Calculations on tetragonal CrPt3 in I4/mmm, tetragonal (spin-parallel state) with r2SCAN meta-GGA yield a magnetic moment per atom of 0.56 μB per atom. As measured, CrPt3 (Pm-3m) has a net moment of 0.63 μB/atom (from the magnetisation, on an annealed alloy).